formula & space group & case & theory & calculated band gap E$_g$ [eV] & lab value \\
\hline
HfSnO$_3$ & R$\bar{3}$, No. 148 & - & HSE06@PBE & 2.99 & - \\
monoclinic HfTaS2Te2 & P2/m & sheet, 1L nanosheet & rev-vdW-DF2 & 0.00 & - \\
PbSi3C2Ge2 & Pm & - & RPBE & 0.00 & - \\
AuAsO4 & C2/c & - & HSE06@PBE & 3.59 & - \\
Al$_2$GaInO$_6$ & R32, No. 155 & - & DFT-LDA & 2.64 & - \\
Ni$_2$PdPtSi$_4$ & Pm, No. 6 & - & SCAN & 0.00 & - \\
ordered In0.8Al0.1Ga0.1P0.2As0.8 & Pm & - & DFT (PBEsol) & 0.00 & - \\
Cu$_3$NiRu & I4mm, No. 107 & - & DFT (PBEsol) & 0.00 & - \\
Mg$_2$Ge$_2$As$_3$P & C2, No. 5 & - & LAK & 1.58 & - \\
rock-salt NaCl & Fm-3m & (110) surface, 11.9 Å film & HSE06 hybrid DFT & 5.59 & bulk NaCl (rock salt, Fm-3m): band gap = 8.75 eV (mostly low-temperature values) \\
LaCu2Si2 & I4/mmm & (100) surface, 6.2 Å film & DFT (PBE) & 0.00 & bulk LaCu2Si2 (ThCr2Si2 type, I4/mmm): band gap = 0 eV (a metal, no gap) \\
Ni$_2$CoO$_3$ & P$\bar{3}$m1, No. 164 & - & DFT (PBEsol) & 0.00 & - \\
rutile germanium oxide & P4$_2$/mnm, No. 136 & - & r2SCAN meta-GGA & 2.51 & band gap = 4.68 eV (rutile) \\
BP & P63/mmc & sheet, 3 layers & r2SCAN meta-GGA & 0.34 & bulk BP (F-43m): band gap = 2.0 eV (300 K) \\
Al$_3$Sb$_2$P & I$\bar{4}$m2, No. 119 & - & HSE06 hybrid DFT & 1.52 & - \\
Sn$_2$GeSiO$_8$ & Pmmm, No. 47 & - & HSE06@PBE & 3.19 & - \\